Formula & Symmetry & System & Theory & Remark & Result & measured \\
\hline
BaSrHgGe & F-43m & - & r2SCAN & - & incompressibility 34 GPa & - \\
Sc$_{2}$Ni$_{2}$GeTe & I$\bar{4}$2d, no. 122 & - & r2SCAN & - & G 71 GPa; Young's modulus E 176 GPa & - \\
α-MoSi$_{2}$ & I4/mmm, no. 139 & - & r2SCAN & - & G 196 GPa; Young's modulus E 454 GPa & shear modulus = 191 GPa, Young's modulus = 407 GPa (ceramic, 5% porosity) \\
Sn$_{2}$Sb & I4$_{1}$/amd, no. 141 & - & r2SCAN+rVV10 & - & spin polarization P of the electric current (P < 0 for minority spin) 0.00 %; rms group velocity of electrons at the Fermi energy 11.52 10⁵ m/s; ω$_{p}$,min over all directions 7.14 eV; ρλ product 11.0 10⁻¹⁶ Ω m²; ρλ along the best axis 10.8 10⁻¹⁶ Ω m²; ρλ along the worst axis 11.2 10⁻¹⁶ Ω m² & - \\
Mg$_{2}$GeO$_{4}$ & Fd$\bar{3}$m, no. 227 & temperature: 300 & r2SCAN & - & lattice thermal conductivity along [001] at room temperature obtained by solving the BTE with r2SCAN force constants 34.17 W m⁻¹ K⁻¹; lattice thermal conductivity enhancement on isotopic purification at room temperature (r2SCAN) 4.6 % & - \\
GdYAl$_{2}$O$_{6}$ & Pmn2$_{1}$, no. 31 & - & r2SCAN & - & V/N 10.3 Å³/atom & - \\
Sr$_{3}$As$_{4}$ & Fdd2, no. 43 & temperature: 600, bands: hse06, carriers: electrons, doping: 19 & AMSET without the carriers' screening of phonons (r2SCAN's bands fitted to HSE06's, with spin-orbit coupling) & - & n-type Seebeck coefficient S (10¹⁹ cm⁻³, 600 K, AMSET) -369 uV/K; maximum n-type power factor at 600 K (AMSET) 12.1 μW/(cm K²); AMSET power factor at 600 K and optimal electron doping along the most favourable axis 13.7 μW/(cm K²); AMSET peak σS² along the most favourable axis divided by σS² along the least favourable axis at equal n-type doping and 600 K 1.4; zT_max (n-type, 600 K, assumed κ$_{lat}$) 0.47 & - \\
Nb$_{4}$C$_{3}$S & P6$_{3}$/mmc, no. 194 & - & r2SCAN & - & V/N 12.4 Å³/atom & - \\
Pd$_{2}$TiO$_{6}$ & Pnnm, no. 58 & - & r2SCAN+U & - & ρ 6.24 g/cm3 & - \\
ilmenite CdTiO$_{3}$ & R$\bar{3}$, no. 148 & - & r2SCANh & - & calculated direct band gap 4.51 eV; calculated band gap with SOC 4.41 eV; ρ 5.90 g/cm3; E$_{compound}$ − E$_{competing}$ phases -27 meV/atom & density = 5.8 g/cm³ (ilmenite); CdTiO3 (R-3): band gap = 3.98 eV (film, 125.07 nm, UV-Vis transmission) \\
Hg$_{3}$O(NO$_{3}$)N & P3m1, no. 156 & - & r2SCAN+D4 & - & magnetic moment 0.00 μB per atom & - \\
TlScTe$_{2}$ & R$\bar{3}$m, no. 166 & - & HSE06 & - & formation enthalpy -1.08 eV per atom & - \\
CaNi2PdO6 & Cmmm & - & r2SCAN+U & - & magnetic moment 0.00 μB per atom & - \\
thallium samarium chloride (Tl2SmCl5) & Pnma & (010) face & r2SCAN+rVV10 & - & surface energy σ 0.36 J m⁻² & - \\
BaTa$_{3}$S$_{7}$ & P$\bar{6}$, no. 174 & - & PBEsol & the magnetic order is undecided & magnetic moment 0.00 μB per atom & - \\
GaAl$_{2}$F$_{7}$ & Pmc2$_{1}$, no. 26 & - & a fit to the RPA's screening (on r2SCAN's bands) & - & range-separation parameter 1.13 Å⁻¹ & - \\
PbTh$_{2}$O$_{2}$ & P$\bar{3}$m1, no. 164 & - & Meep, on r2SCAN & - & WGP extinction ratio at 365 nm 18.2 dB; WGP transmission T (λ = 365 nm) 65 % & - \\
BiZnAlSe4 & P4/nnc & (101) surface & r2SCAN+rVV10 & - & surface energy σ 0.40 J m⁻² & - \\
Mg5Pd5Sb & P3m1 & - & r2SCAN+rVV10 & - & magnetic moment 0.00 μB per atom & - \\
LiSn & Cmcm, no. 63 & - & rev-vdW-DF2 & - & formation enthalpy -0.31 eV per atom & LiSn (ζ): formation enthalpy = -70.2 kJ/mol \\
Zr$_{7}$NbW & R3, no. 146 & (0001) surface plane & r2SCAN & - & surface energy σ 1.80 J m⁻² & - \\
LaZn2 & P63/mmc & - & r2SCAN & - & calculated band gap 0.00 eV & - \\
HgWAsPSe2 & P3m1 & - & r2SCAN+rVV10 & - & formation enthalpy -0.27 eV per atom & - \\
Bi$_{2}$Sb & Imma, no. 74 & - & r2SCAN+rVV10 & - & spin polarization P of the electric current (P < 0 for minority spin) 0.00 %; rms group velocity of electrons at the Fermi energy 9.69 10⁵ m/s; ω$_{p}$,min over all directions 1.54 eV; ρλ product 72.6 10⁻¹⁶ Ω m²; ρλ along the best axis 35.9 10⁻¹⁶ Ω m²; ρλ along the worst axis 151.4 10⁻¹⁶ Ω m² & - \\
Be2AlF7 & C2 & - & r2SCAN & - & V/N 10.4 Å³/atom & - \\
K$_{2}$BaCu$_{2}$O$_{3}$ & Amm2, no. 38 & temperature: 300 & HSE06 & - & HSE06 BTE lattice thermal conductivity κ$_{L}$ in the best-conducting direction at room temperature 1.75 W m⁻¹ K⁻¹; average lattice thermal conductivity without isotope scattering at room temperature from the Boltzmann transport equation using HSE06 1.47 W m⁻¹ K⁻¹; HSE06-BTE ratio of four-phonon to total scattering for heat-conducting modes at room temperature 10.6 %; MFP below which phonons contribute 50% of κ$_{lat}$ at room temperature (HSE06, BTE) 29.1 nm; 300 K lattice thermal conductivity (LTC) along a from the Peierls–Boltzmann equation using HSE06 1.75 W m⁻¹ K⁻¹; lattice thermal conductivity κ$_{b}$ at room temperature from HSE06 BTE calculations 1.43 W m⁻¹ K⁻¹ & - \\
CdGa$_{2}$GeAs$_{4}$ & I$\bar{4}$, no. 82 & - & HSE06 & - & calculated direct band gap 0.49 eV & - \\
BiHfVO$_{6}$ & P2$_{1}$2$_{1}$2, no. 18 & - & an optimally tuned hybrid (PBE-based) & - & optimally tuned short-range exact-exchange fraction 24.2 %; quadratic spread of the Wannier function used to tune the functional 1.11 Å² & - \\
Ca$_{2}$V$_{2}$O$_{7}$ & P$\bar{1}$, no. 2 & - & HSE06 & - & calculated direct band gap 4.71 eV; ρ 3.34 g/cm3; E$_{compound}$ − E$_{competing}$ phases -38 meV/atom & band gap = 2.67 eV (powder, UV-visible absorption edge) \\
KZnAs & P63/mmc & (11-23) surface & r2SCAN & - & surface energy σ 0.50 J m⁻² & - \\
LiGa$_{2}$Ge$_{2}$ & P3m1, no. 156 & - & r2SCAN & - & ρ 4.96 g/cm3; cohesive energy per atom 3.15 eV per atom; DOS(E$_{F}$) 0.32 per eV per atom & - \\
Sc$_{2}$InS$_{4}$ & Fd$\bar{3}$m, no. 227 & - & r2SCAN & - & percentage of the positive CTE contribution offset by negative-Grüneisen modes at room temperature (r2SCAN) 0.00 %; fully quasi-harmonic mean linear thermal expansivity at room temperature computed with r2SCAN 16.5 10⁻⁶/K & - \\